| formula | space group | functional | calculated Eg^dir [eV] | experiment |
|---|---|---|---|---|
| ordered Sn0.1Ge0.9 | Cm, no. 8 | HSE12s | 0.482 | Sn0.1Ge0.9 (alloy, Fd-3m): smallest direct gap 0.53 eV (film, 59 nm, 82 K, photovoltage spectroscopy) |
| HfTi2SnC4 | P3m1, no. 156 | HSE06 | 1.553 | - |